Calculated properties

At the B3LYP level, LuIr2 in Fd-3m shows a lattice constant a of 7.555 Å. When it is measured, a = 7.46 Å (diffraction).